Computed values

orthorhombic TiBi<sub>2</sub> (100) (Fddd), 5.7 Å film; r2SCAN; E<sub>vac</sub> − E<sub>F</sub>: 4.36 eV
orthorhombic Rb<sub>2</sub>AgBr<sub>3</sub> (Pnma), neutral Ag vacancy, 48-atom cell; PBEsol (remark: doubtful: the moment doesn't fit the electron count, so bands are partly filled on this k-mesh); calculated widest band gap in the vicinity of the Fermi level: 2.718 eV; calculated highest occupied to lowest unoccupied eigenvalue gap: 0.000 eV
trigonal Ti<sub>5</sub>NbCN<sub>5</sub> (P3m1); HSE12s; density of electronic states g(E) within roughly 0.4 eV on either side of the Fermi level: 0.298 states/eV per atom
Ti5Ni4P4 (P-1), Pt substituting for Ni, 1 in 8; r2SCAN; lattice parameter along the a axis: 3.508 Å; b lattice parameter: 7.180 Å; length of lattice vector c: 7.125 Å; mean distance between the dopant and its 12 nearest neighbours: 2.626 Å; ΔV<sub>atom</sub>/V<sub>atom</sub>: 2.023 %
rhombohedral Ag<sub>3</sub>Cu<sub>4</sub> (11-20) (R-3m), 4.1 Å film; r2SCAN (remark: doubtful: the k-mesh, or the interpolation on it, may be too coarse); E<sub>vac</sub> − E<sub>F</sub>: 4.27 eV
rhombohedral MnFe<sub>3</sub>Ni (R3m); PBEsol (remark: doubtful); volume per atom: 10.2 Å³ per atom
Sr2CuFeO3S (P4/nmm), (100) surface, 3.8 Å film; HSE06 (remark: doubtful: a reported test of magnetic order or of stability may not show what is said of it); calculated E<sub>gap</sub>: 0.00 eV
tetragonal WFe<sub>2</sub>Al (110) (P4/mmm), 4.0 Å film; optB86b-vdW; density of electronic states g(E) within roughly 0.2 eV on either side of the Fermi level: 1.387 states/eV per atom; spin polarisation in the vicinity of the Fermi level: -37.51 %; maximum local spin moment: 0.995 μ_B
Zr2FeAl3 (R-3m), neutral Zr-on-Fe antisite, 24-atom cell; HSEsol (remark: doubtful); spin polarisation in the vicinity of the Fermi level: -17.36 %; total magnetic moment per cell: 11.65 μ_B
rhombohedral TaTe<sub>2</sub> (R3m), two-dimensional crystal, 3 layers; HSE03+SOC; density of electronic states g(E) within roughly 0.2 eV on either side of the Fermi level: 0.576 states/eV per atom
tetragonal IrNi (001) (I4<sub>1</sub>/amd), 9.3 Å film; PBEsol; E<sub>vac</sub> − E<sub>F</sub>: 5.41 eV
alpha-PbO2-type TiO<sub>2</sub>, Zr-for-Ti substitution, 1 in 16; r2SCAN+D3(BJ); calculated widest band gap in the vicinity of the Fermi level: 3.139 eV; calculated highest occupied to lowest unoccupied eigenvalue gap: 3.139 eV; vs experiment: TiO2 (Pbcn): band gap = 3.18 eV (powder, nanostructure, valence-loss EELS and UV-VIS diffuse reflectance)
tetragonal Ti<sub>4</sub>CuPt<sub>3</sub>Al<sub>8</sub> (I4/mmm); MACE-MPA-0 (machine-learned potential); bulk modulus B: 147 GPa
Pd3Cu (P63/mmc), (0001) surface, 8.9 Å film; BEEF-vdW; E<sub>vac</sub> − E<sub>F</sub>: 5.29 eV
tetragonal La<sub>5</sub>GaSe<sub>4</sub> (100) (I4/m), 14.4 Å film; HSE06; E<sub>vac</sub> − E<sub>F</sub>: 2.45 eV
orthorhombic La<sub>2</sub>ZrTiO<sub>7</sub> (Imma), neutral La on the Zr site, 44-atom cell; r2SCAN; total magnetic moment per cell: 1 μ_B; maximum local spin moment: 0.205 μ_B
monoclinic Cs<sub>4</sub>IrSO<sub>3</sub> (Cm); r2SCAN; enthalpy of formation: -1.22 eV atom⁻¹
orthorhombic CaY<sub>2</sub>Au<sub>2</sub>AgIn<sub>3</sub> (Imm2); r2SCAN; lattice parameter along the a axis: 7.802 Å; b lattice parameter: 13.56 Å; length of lattice vector c: 7.844 Å; mass density: 8.519 g/cc; mean NN distance: 2.929 Å; average distance from Ag to its 9 nearest neighbors: 2.952 Å
orthorhombic Fe<sub>2</sub>Co<sub>3</sub>Ni<sub>3</sub>B<sub>4</sub> (Amm2); PBEsol; enthalpy of formation: -0.31 eV atom⁻¹
Ag2CuInSe4 (I-42m), (100) surface, 3.6 Å film; optB88-vdW; IP: 6.00 eV
Mg4NiO5 (C2/m); PBEsol (remark: without LO-TO splitting); ω<sub>max</sub>(Γ): 571 cm⁻¹
rhombohedral Nb<sub>7</sub>Fe<sub>6</sub> (10-11) (R-3m), 4.2 Å film; r2SCAN+rVV10 (remark: doubtful: it includes the strain energy of another functional's geometry); surface energy σ: 2.94 J/m2
Pd5Sn (C2/m), (100) surface, 16.5 Å film; HSEsol; density of electronic states g(E) within roughly 0.2 eV on either side of the Fermi level: 0.345 states/eV per atom
monoclinic La<sub>8</sub>P<sub>8</sub>Se<sub>7</sub>S (Pm); optB88-vdW (remark: doubtful: it includes the strain energy of another functional's geometry); energy relative to the composition-weighted average of LaPS and LaPSe in their Pnma forms: 6.005 meV atom⁻¹